DFT results

Compound & Space group & Method & Volume [Å³ per atom] & expt. \\
\hline
Fe$_3$Mg$_4$O$_{48}$P$_{16}$Pb & P$\bar{1}$, #2 & r2SCAN+U & 12 & - \\
pyrochlore gadolinium ruthenate & - & r2SCAN+U & 12 & - \\
CuRh$_2$Sb & Fm$\bar{3}$m, #225 & r2SCAN+rVV10 & 14 & - \\
CsP$_5$ & Pmc2$_1$, #26 & r2SCAN+rVV10 & 27 & - \\
AgAlCdTe$_3$ & Cc, #9 & r2SCAN+rVV10 & 32 & - \\
half-Heusler YPdBi & F-43m & r2SCAN meta-GGA & 25 & - \\
ordered BaHf$_{0.125}$Ti$_{0.875}$O$_3$ & I4mm, #107 & r2SCAN+U & 13 & - \\
O$_{11}$Se$_2$V$_2$ & P2$_1$/c, #14 & r2SCAN meta-GGA & 15 & - \\
calcium orthostannate & Pbam, #55 & r2SCAN+rVV10 & 13 & volume 13.02 Å³/atom (diffraction) \\
Co$_2$Ga$_9$Sc$_3$ & Immm, #71 & r2SCAN meta-GGA & 16 & - \\
B$_2$FeRh$_2$Ru$_3$Ti$_2$ & Pbam, #55 & r2SCAN meta-GGA & 12 & - \\
tellurobismuthite (bismuth telluride) & - & r2SCAN+D4 & 35 & volume 33.95 Å³/atom (diffraction) \\
ordered Mg$_{0.5}$Cd$_{0.5}$Te$_{0.5}$Se$_{0.5}$ & R3m, #160 & HSEsol & 30 & - \\
Cu$_4$Ga$_3$Hg$_8$RhS$_{16}$ & I$\bar{4}$, #82 & r2SCAN meta-GGA & 22 & - \\
β-chromium arsenate & - & r2SCAN+rVV10 & 11 & - \\
CeMgPd & P$\bar{6}$2m, #189 & r2SCAN meta-GGA & 23 & volume 23.25 Å³/atom (diffraction) \\
SiV$_5$ & Cmmm, #65 & r2SCAN meta-GGA & 13 & - \\
CN$_3$Zr$_6$ & R3, #146 & r2SCAN meta-GGA & 15 & - \\
Y2HfN3 & P-3m1 & r2SCAN meta-GGA & 13 & - \\
LaCuOSe & P4/nmm & r2SCAN meta-GGA & 18 & volume 18.19 Å³/atom (diffraction) \\
argutite (germanium dioxide) & - & r2SCAN+rVV10 & 9 & volume 9.26 Å³/atom (diffraction) \\
Ba$_2$Se$_4$Ti & P2$_1$/m, #11 & HSEsol & 30 & - \\
Ca2AgSbO6 & P21/m & r2SCAN+rVV10 & 13 & - \\
Ni$_4$Os$_3$ & I4/mmm, #139 & r2SCAN meta-GGA & 12 & - \\